compound & space group & system & method & remark & result & observed \\
\hline
W3Ag & Cmmm & at 4.5 GPa & PBEsol & - & density of electronic states g(E) within roughly 0.2 eV on either side of the Fermi level 0.593 states/eV per atom; mean Fermi speed 5.559 10⁵ m/s & - \\
BiSbTe & P3m1 & +3% uniaxial strain along [1-100] & PBEsol & - & longitudinal stress in uniaxial tension (+) or compression (−) 1.328 GPa & - \\
Sn3GeO4 & Cm & - & GLLB-SC & doubtful: the cell's symmetry or starting geometry may have kept it from a lower structure & computed smallest direct gap 2.915 eV & - \\
PbI$_{2}$ & - & two-dimensional crystal & PBE & without LO-TO splitting & highest optical phonon frequency at Γ 115 cm⁻¹ & - \\
4H-SiC & - & - & PBEsol & - & cell length a 3.083 Å; cell length c 10.10 Å; density 3.204 g/cm³; average distance from each atom to its closest neighbor 1.888 Å; shortest Si–X distance (X in the first shell) 1.887 Å; longest Si bond length in the first coordination shell 1.898 Å & a = 3.08 Å (4H, may contain about 1 at% Al, X-ray diffraction), density = 3.21 g/cm³ (4H) \\
SnCdS$_{2}$ & P$\bar{6}$m2 & - & PET-OMat-S (machine-learned potential) & doubtful: it includes the strain energy of another functional's geometry & formation enthalpy -0.3 eV per atom & - \\
LiAsF$_{6}$ & R$\bar{3}$ & - & PBE & - & computed VBM–CBM gap 5.2 eV & - \\
NiB & Cmcm & +1.5% uniaxial strain along [001] & PET-MAD-S 1.6 (machine-learned potential) & without LO-TO splitting & highest optical phonon frequency at Γ 709 cm⁻¹ & - \\
GaAl$_{2}$P$_{3}$ & P3m1 & - & HSE06@PBE & - & computed smallest direct gap 2.959 eV & - \\
NbZr$_{2}$O$_{6}$ & Immm & at 4 GPa & vdW-DF-cx & - & density of electronic states g(E) within roughly 0.2 eV on either side of the Fermi level 0.613 states/eV per atom & - \\
B33 TiNi & Cmcm & - & EAM (force field) & doubtful: it relaxed to a cell whose proportions differ from the given one's by over 8% & average volume per atom 14 Å³/atom & TiNi (P21/m): volume = 13.70 Å³/atom (diffraction) \\
In2WO6 & P42/mnm & +1% biaxial strain in the (001) plane & PBE & - & average volume per atom 13 Å³/atom & - \\